Q: What does GGA-PBE give for Na2FBr [R-3m]?
A: The average volume per atom is 20.2 Å^3/atom.

Task: estimate the GGA-PBE result for Fe7Co6Ni [P2/m] ((001) in-plane biaxial strain of -1%).
Answer: lattice parameter along the a axis 6.279 Å, b-axis length 2.840 Å, c 9.091 Å, mass per unit volume 8.327 g/cm3, avg. NN distance rNN 2.451 Å and minimum first-shell coordination distance d_min of Co 2.446 Å

Q: What does LDA give for a 2D sheet of ZrS2?
A: The ionization potential is 6.50 eV.

Task: estimate the r²SCAN result for rutile HfO2.
Answer: heat of formation -3.76 eV atom⁻¹
Measurements on HfO2 (phase not stated) find a formation enthalpy of -1118 kJ/mol (298 K).

Task: estimate the GGA-PBE result for Sn5SbAs6 [Cm] ((100) in-plane biaxial strain of -1%).
Answer: average volume per atom 25.9 Å^3/atom

Q: What does GGA-PBEsol give for FeNiO2 [P4/mmm] ((001) in-plane biaxial strain of -2.25%)?
A: The DOS within ~0.2 eV of EF is 1.031 states/eV per atom, the mean Fermi speed is 1.939 10⁵ m/s, the degree of spin polarisation around EF is -54.94 %, the largest local spin magnetic moment μ_spin is 3.687 μ_B, the strain energy per atom is 6.023 meV per atom and the mean in-plane stress σ∥ (positive = tensile) is -4.213 GPa.

Task: estimate the rVV10 result for SbOBr3 [C2/m] (remark: without LO-TO splitting).
Answer: highest optical phonon frequency at Γ 680 1/cm

Task: estimate the GGA-PBEsol result for cubic BaCl2 [Fm-3m] (+0.5% uniaxial strain along [001]).
Answer: theoretical smallest direct gap 5.491 eV

Task: estimate the rev-vdW-DF2 result for ScCl2 [Fm-3m].
Answer: heat of formation -1.81 eV atom⁻¹

Q: What does SCAN give for HfZr3Se8 [I-42m] (remark: doubtful: it includes the strain energy of another functional's geometry)?
A: The heat of formation is -1.23 eV atom⁻¹.

Task: estimate the r2SCAN+rVV10 result for Mn2IrPd [C2/m].
Answer: magnetic moment per atom 0.00 μB/atom

Q: What does GGA-PBEsol give for SiGe [P6_3mc] (remark: without LO-TO splitting)?
A: The highest optical phonon frequency at Γ is 482 1/cm.
Experiment gives Si0.5Ge0.5 (diamond-type random alloy, Fd-3m) a highest zone-centre phonon of 490 cm⁻¹ (film, 300 K, Raman scattering).

Q: What does GGA-PBEsol give for SrAl2HfO6 [Imm2] (remark: doubtful: it includes the strain energy of another functional's geometry)?
A: The heat of formation is -3.18 eV atom⁻¹.

Q: What does LDA give for 1T-TaSe2 ((0001) in-plane biaxial strain of -3%)?
A: The average volume per atom is 19.5 Å^3/atom.
As measured, unstrained TaSe2 (P63/mmc) has a volume of 21.58 Å³/atom (diffraction).

Task: estimate the LDA result for a 2D sheet of MgO (remark: doubtful).
Answer: maximum phonon frequency at Γ (simulation cell) 671.3 1/cm

Task: estimate the GGA-PBE result for galena (PbS) [Fm-3m].
Answer: VRH Poisson's ratio 0.260, polycrystalline longitudinal sound velocity 3.570 km s⁻¹, polycrystalline shear wave velocity 2.032 km s⁻¹ and ΘD (elastic) 223.9 K
When it is measured, the Poisson's ratio is 0.28 (galena, isotropic mean value for mineral), the longitudinal speed of sound is 3.77 km/s (galena), the transverse speed of sound is 1840 m/s (cubic, 298 K) and the Debye temperature is 229 K (rock salt, 300 K).

Task: estimate the r²SCAN result for Cu2In2SeS3 [C2].
Answer: heat of formation -0.63 eV atom⁻¹

Task: estimate the revPBE result for HfNb2O6 [C222].
Answer: heat of formation -2.52 eV atom⁻¹

Task: estimate the PET-OMat-S (machine-learned potential) result for YSc2InN4 [I-4m2] (-2% uniaxial strain along [110]).
Answer: strain energy per atom 4.614 meV per atom and σ (uniaxial, tension positive) -5.918 GPa

Q: What does PBE+U give for Mn2Ir2O7 [Fd-3m]?
A: The magnetic moment per atom is 0.80 μB/atom.

Task: estimate the GGA-PBE result for Tb8Fe5B12 [Immm].
Answer: heat of formation -0.17 eV atom⁻¹

Task: estimate the GGA-PBEsol result for InLiH2F2 [R3m] (at p = 6 GPa).
Answer: orientationally averaged effective hole mass (harmonic average) 0.731 m₀

Q: What does r2SCAN+rVV10 give for ZrBr [R-3m] (+2.4% biaxial strain in (0001), no Poisson relaxation)?
A: The mean Fermi speed is 1.613 10⁵ m/s.

Q: What does GLLB-SC give for 3R-MoS2?
A: The orientationally averaged effective hole mass (harmonic average) is 0.781 m₀.
Experimentally, MoS2 (2H, P63/mmc) has a hole mass of 0.8 m_e (in the basal plane, 20 K, ARPES).